Q: What does rVV10 give for C2H6Hg (P21/c) (at 1 GPa)?
A: The volume per atom is 9.8 Å^3/atom.

Q: What does PBEsol give for Ba2SnIn (#8) (-3% uniaxial strain along [100]) (remark: doubtful: it relaxed to a cell whose proportions differ from the given one's by over 8%)?
A: The volume per atom is 43.9 Å^3/atom.

Task: estimate the r²SCAN result for Lu3NiGa2Al3 (#189).
Answer: calculated density 8.114 g/cm^3, average nearest-neighbor distance 2.674 Å, a 6.755 Å, length of lattice vector c 4.163 Å and ⟨d⟩ from the Lu site to its 15 NNs 3.179 Å

Q: What does mBJ give for CuAlF4 (#215) (at 6 GPa)?
A: The effective mass of electrons is 0.64 m0.

Task: estimate the HSE12s result for Ti2Co2SiGe (#26) (Pmc21 order with 25% unlike pairs).
Answer: DOS near EF (about ±0.4 eV) 0.476 states/eV per atom

Task: estimate the B1WC result for LiKSO4 (#82) (on the lattice of LiAgSO4).
Answer: computed bandgap 7.77 eV

Q: What does WC give for Mg2HgZnTe4 (#156)?
A: The hole eff. mass (directional harmonic avg.) is 0.190 m0.

Task: estimate the PBEsol+D3(BJ) result for CsAuTeSe2 (C2/c) (remark: doubtful: it includes the strain energy of another functional's geometry).
Answer: formation energy -0.40 eV/atom

Q: What does v2-sregTM give for SNF3 (Pnma) (remark: doubtful)?
A: The hole eff. mass (directional harmonic avg.) is 3.478 m0.

Task: estimate the PBEsol result for AgCo4 (#87) (+3% biaxial strain in the (001) plane).
Answer: DOS near EF (about ±0.2 eV) 1.011 states/eV per atom, spin polarization P close to the Fermi level -69.73 %, largest atomic spin magnetic moment 1.659 μB, E_MAE (easy axis > 0) 0.015 meV/atom, magnetocrystalline anisotropy energy per unit volume (positive values favor an easy axis) 0.199 MJ/m³ and orbital moment of the most magnetic element 0.083 μB

Experiment gives C6H18SSi2 (C2/c) at ambient pressure a volume of 10.43 Å³/atom (100 K, diffraction).
Task: estimate the r2SCAN+D3(BJ) result for C6H18SSi2 (C2/c) (at 2 GPa).
Answer: volume per atom 8.4 Å^3/atom

Task: estimate the TM result for LaMn2Si2C (P4/mmm) (spins ferromagnetic).
Answer: net magnetization 0.19 μB/atom